compound & space group & system & functional & volume [Å³/atom] & lab value \\
\hline
F$_{7}$KY$_{2}$ & No. 65 & - & DFT (r2SCAN) & 16.9 & - \\
CsLi2ScBr6 & R-3 & - & optB88-vdW & 32.4 & - \\
NaO$_{3}$ & No. 4 & +1% uniaxial strain along [001] & DFT (PBEsol) & 13.4 & unstrained NaO3 (Imm2): volume 13.33 Å³/atom (diffraction) \\
Mg$_{4}$S$_{2}$Te$_{3}$Zn & No. 44 & - & BEEF-vdW & 28.8 & - \\
CsAgTe & P-6m2 & - & rSCAN & 37.8 & - \\
BaF$_{6}$Pb$_{2}$ & No. 71 & - & optB88-vdW & 18.6 & - \\
C$_{3}$Ti$_{2}$W$_{2}$ & No. 139 & - & DFT (r2SCAN) & 11.5 & - \\
Pt$_{2}$Ta & No. 71 & at 3 GPa & hybrid DFT (HSE06) & 15.5 & Pt2Ta (Cmcm) at ambient pressure: volume 15.90 Å³/atom (diffraction) \\
Ag$_{2}$CoCuN$_{2}$Sr$_{4}$ & No. 139 & - & SevenNet-l3i5 (machine-learned potential) & 22.6 & - \\
B$_{2}$Ga$_{2}$Ta$_{3}$ & No. 71 & - & vdW-DF-cx & 13.1 & - \\
IrRh2Te3S6 & C2/m & - & DFT (r2SCAN) & 21.3 & - \\
AlAs$_{2}$B & No. 25 & +3% biaxial strain in the (001) plane & hybrid DFT (HSE06) & 18.5 & - \\